ZnInAlO4 [Imma, No. 74] | SCAN0 | calculated band gap: 4.9 eV
CdHg2BeTe4 [I-4, No. 82] | CAM-B3LYP | calculated band gap: 3.5 eV
Hf2SnNbSe8 [P3m1, No. 156] | hybrid DFT (HSE06) | calculated band gap: 0.0 eV
Ga5N4As [Imm2, No. 44] | hybrid DFT (HSE06) | calculated band gap: 0.0 eV
NaAuBaTeSe [P2, No. 3] | hybrid DFT (HSE06) | calculated band gap: 2.7 eV
InAlN2 [P3m1, No. 156], P = 5 GPa | hybrid DFT (HSE06) | calculated band gap: 2.3 eV; vs lab value: Al0.5In0.5N (alloy, wurtzite, P63mc): optical gap 2.56 eV (film, sputtered on sapphire, degenerate n-type 10^20-10^21 cm-3, Burstein-Moss shifted)
Ag2InAlSe4 [I-4, No. 82] | HISS | calculated band gap: 2.0 eV
Cs2NaLiSe2 [P-4m2, No. 115] | M11 | calculated band gap: 7.4 eV
Al3NAs2 [I-4m2, No. 119], (001) biaxial strain, ε∥ = +4.5%, ε⊥ = 0 | revM11 | calculated band gap: 5.8 eV
RbPtO6I [P312], -0.8% biaxial strain in the (11-20) plane | hybrid DFT (HSE06) | calculated band gap: 3.9 eV
SrHg2Al2 [Fmmm, No. 69] | hybrid DFT (HSE06) | calculated band gap: 0.0 eV
Cd2SiTe4 [I-42m, No. 121] | hybrid DFT (HSE06) | calculated band gap: 2.3 eV
CaPt3B [P-6m2, No. 187] | DFT (r2SCAN) | calculated band gap: 0.0 eV
magnesium cyanamide (MgCN2) [P63/mmc, No. 194] | N12 | calculated band gap: 3.9 eV
Cs3Bi2Br9 [P-3m1], +3% biaxial strain in the (0001) plane | DFT (PBEsol) | calculated band gap: 2.4 eV; vs lab value: unstrained Cs3Bi2Br9 (layered vacancy-ordered triple perovskite, P-3m1): optical gap 2.58 eV (powder, 300 K, diffuse reflectance)
Pb3SnO6 [R-3, No. 148] | DFT (PBEsol) | calculated band gap: 0.9 eV
HfTi2N2 [Immm] | HISS | calculated band gap: 0.0 eV
Na2NiPd2 [C2/m, No. 12] | SOGGA | calculated band gap: 0.0 eV
GaAl5Sb6 [C222, No. 21] | rev-vdW-DF2 | calculated band gap: 0.9 eV
PbHg4SeTe4 [R3m, No. 160] | M06-SX | calculated band gap: 0.4 eV
chalcopyrite silver aluminum sulfide, uniaxial ε_[001] = +2%, ε⊥ = 0 | hybrid DFT (HSE06) | calculated band gap: 3.1 eV; vs lab value: unstrained AgAlS2 (I-42d): band gap 3.13 eV (single crystal, room-temperature gap)
Mn2GeSe4 [Cmmm, No. 65], at the lattice parameters of Mn2SnSe4 | HISS (remark: doubtful) | calculated band gap: 0.9 eV
zinc-blende MgSe [F-43m], +1.2% biaxial strain in the (111) plane | DD-RSH-CAM | calculated band gap: 4.1 eV; vs lab value: unstrained MgSe (zinc blende, F-43m): band gap 4.05 eV (300 K)
Sn5PbAs6 [Cm, No. 8] | r2SCAN+rVV10 (remark: doubtful: the gap is so narrow that the bands may be crossed or inverted) | calculated band gap: 0.0 eV